SbWAs<sub>3</sub> [R-3c] by TPSS (remark: doubtful: it includes the strain energy of another functional's geometry) → E<sub>form</sub> 0.29 eV per atom
VIrSi<sub>2</sub> [Pmc2<sub>1</sub>] by MACE-MPA-0 (machine-learned potential) → V/N 13.2 Å^3/atom
half-Heusler titanium cobalt antimonide, P = 2 GPa by PBEsol → V/N 16.2 Å^3/atom
RuNiAl<sub>4</sub> [R-3m] by r2SCAN → average DOS within approximately ±0.2 eV of the Fermi level 0.528 states/eV per atom
NbTi3Si2Ge2 [Pm] by PBE → E<sub>form</sub> -0.44 eV per atom
Rb2LiGdCl6 [Fm-3m] by PBE+U → V/N 29.2 Å^3/atom
ordered WS<sub>0.75</sub>Se<sub>1.25</sub> [P3m1], biaxial ε<sub>∥</sub> = -2%, (0001) plane by revTPSS → electron effective mass m* 0.47 m_e
Re<sub>2</sub>MoO<sub>9</sub> [P4/mmm] by MACE-MPA-0 (machine-learned potential) → min. optical phonon freq. at Γ (imag. as negative) -129.9 cm-1
CaCNP [R3m] by MACE-MPA-0 (machine-learned potential) → E<sub>form</sub> -0.46 eV per atom
tetragonal F2S2SrZr [P4mm] by SevenNet-0 (machine-learned potential) → V/N 16.7 Å^3/atom
AuAg<sub>9</sub>In<sub>2</sub> [Cmmm], P = 6 GPa by SevenNet-0 (machine-learned potential) → V/N 17.6 Å^3/atom
ordered In<sub>0.5</sub>Al<sub>0.5</sub>As<sub>0.5</sub>Sb<sub>0.5</sub> [R3m], using the InGaAsSb cell parameters by PBE → average distance from each atom to its closest neighbor 2.586 Å, average distance from the Al site to its 4 nearest neighbors 2.638 Å
gallium [Cmce], uniaxial [010] strain of +2.4% by PBEsol (remark: doubtful) → E(ε) − E(0) 3.965 meV/atom
Mg<sub>6</sub>Zn<sub>2</sub>CN [P4/mmm], biaxial ε<sub>∥</sub> = -0.8%, (100) plane by PET-OMat-S (machine-learned potential) → E(ε) − E(0) 0.923 meV/atom, direction-averaged in-plane stress σ<sub>ip</sub> (positive for tension) -1.153 GPa
Mo2S2SeTe [P3m1], +2% uniaxial strain along [11-20] by HSE06 → computed VBM–CBM gap 0.60 eV
tantalum pentoxide [I4/mmm] by PBEsol (remark: doubtful) → hole eff. mass (directional harmonic avg.) 1.502 m_e
WCr<sub>3</sub>N<sub>4</sub> [P-6m2], biaxial ε<sub>∥</sub> = -0.8%, (11-20) plane by PBE (remark: doubtful) → lattice parameter a 2.758 Å, unit-cell edge length c 10.47 Å, theoretical density 9.471 g/cm³, average distance from each atom to its closest neighbor 2.047 Å, minimum first-shell coordination distance d<sub>min</sub> of W 2.107 Å, longest W bond length in the first coordination shell 2.115 Å
ordered Ba<sub>0.5</sub>Sr<sub>0.5</sub>TiO<sub>3</sub> [Cm] by rigid-ion Morse (force field) (remark: doubtful) → V/N 12.4 Å^3/atom
molybdenum ditelluride, 2D slab, under an in-plane biaxial strain of +1.2% by HSE06@PBE → computed VBM–CBM gap 1.63 eV
titanium dioxide (anatase), uniaxial [110] strain of -0.5% by PBE → V/N 11.7 Å^3/atom; vs measured: unstrained TiO2 (I41/amd): volume 11.37 Å³/atom (298 K, diffraction)
TiTaO<sub>4</sub> [Cmmm], using the TiVO<sub>4</sub> cell parameters by RPBE → average DOS within approximately ±0.2 eV of the Fermi level 0.576 states/eV per atom
PdAu<sub>2</sub>In<sub>3</sub> [Cmmm], biaxial ε<sub>∥</sub> = -3%, (100) plane by PBEsol → V/N 20.4 Å^3/atom
LaY3O6 [P3m1] by r2SCAN (remark: doubtful: it includes the strain energy of another functional's geometry) → E<sub>form</sub> -3.83 eV per atom
L10 FeNi, +2% biaxial strain in (001), no Poisson relaxation by AM05 → average DOS within approximately ±0.2 eV of the Fermi level 0.652 states/eV per atom, average v<sub>F</sub> 4.596 10⁵ m/s, spin polarisation of the electronic states near the Fermi level -43.55 %, maximum spin magnetic moment on a single atom 2.623 Bohr magnetons, E(ε) − E(0) 11.25 meV/atom, direction-averaged in-plane stress σ<sub>ip</sub> (positive for tension) 8.094 GPa; vs measured: unstrained Fe0.5Ni0.5 (alloy, Fm-3m): ordered moment 2.6 μB (for Fe, neutron diffraction and magnetometry)
LuTaO4 [C2] by PBE → electron effective mass m* 2.09 m_e
PdPt<sub>2</sub> [P-3m1] by PET-OMat-S (machine-learned potential) → E<sub>form</sub> -0.03 eV per atom
CuScGaO4 [R3m] by PBEsol → V/N 11.1 Å^3/atom
Pt4Se7Te [Cm], -2.4% biaxial strain in the (001) plane by rev-vdW-DF2 → V/N 20.5 Å^3/atom
sodium tellurate [Fddd] by PBEsol → computed smallest valence-to-conduction band gap at the same k-point 2.336 eV
Rb<sub>2</sub>Hf<sub>2</sub>O<sub>5</sub> [P4/mmm] by SevenNet-l3i5 (machine-learned potential) → V/N 16.8 Å^3/atom
CoNiAl<sub>2</sub> [Fm-3m] by MACE-MPA-0 (machine-learned potential) → polycrystalline P-wave velocity 6.904 km/s, transverse acoustic velocity v<sub>T</sub> in polycrystalline form 3.709 km/s, θ<sub>D</sub> from elastic constants 541.4 K
AuBiH4 [Cmmm], at 1 GPa by rev-vdW-DF2 → average DOS within approximately ±0.2 eV of the Fermi level 0.238 states/eV per atom